Calculated properties

Within r2SCAN, F5 P4 Rb9 V2 (Cmme) is found to have a cell volume per atom of 28.4 Å³/atom.

B4 Cu3 S8 (P-4) was studied in PBE, where its shear modulus of elasticity equals 54 GPa and its Young's modulus E equals 137 GPa.

Bi2 Ni3 O12 Sr2 (P312) was studied in r2SCAN, where its maximum local magnetic moment equals 1.62 Bohr magnetons, its μ0M equals 0.00 T and its energy of the lowest non-ferromagnetic order relative to the ferromagnetic state equals -2 meV per magnetic atom.

Within HSE06, trolleite (Al4(PO4)3(OH)3) is found to have a calculated smallest valence-to-conduction band separation at the same k-point of 7.81 eV.

Within r2SCAN, U5N4S (R-3m) (remark: the magnetic order is undecided) is found to have a total magnetic moment per atom of 0.25 μB per atom.

Experiment gives F4 O1 W1 (phase not stated) a density of 5.07 g/cm³. Within r2SCAN+U+rVV10, F4 O1 W1 (P4/n) (no spin) is found to have a ρ_calc of 5.77 g/cm3.

Experimentally, Na1 Nb3 O8 (Pmmn) has a volume of 14.05 Å³/atom (diffraction). Na1 Nb3 O8 (Pccm) was studied in r2SCAN, where its cell volume per atom equals 10.8 Å³/atom.

Co3 Na1 O6 (Cm) was studied in r2SCAN+rVV10, where its total magnetic moment per atom equals 0.00 μB per atom.

Within r2SCAN, Tb2Ti2O5S2 (I4/mmm) is found to have a formation energy per atom of -3.22 eV/atom.

Mn2 Mo2 O11 Sr4 (P1) was studied in r2SCAN+U, where its ρ_calc equals 5.24 g/cm3 and its formation energy ΔEcp relative to the most competing phases equals 87 meV per atom.

Li1 O4 V2 (Fd-3m) (u: 2.5, j: 0.3, double counting: following, kelvin: 600) was studied in PBEsol+DMFT at 600 K with U = 2.5 eV and J = 0.3 eV, where its DMFT magnetic-ion character of the band-edge states (lesser of the two edge values, 0 if there is no gap or a broad band defines it) equals 0.0 %.

Gd1 N2 U1 (R-3m) was studied in r2SCAN, where its calculated energy gap equals 0.00 eV.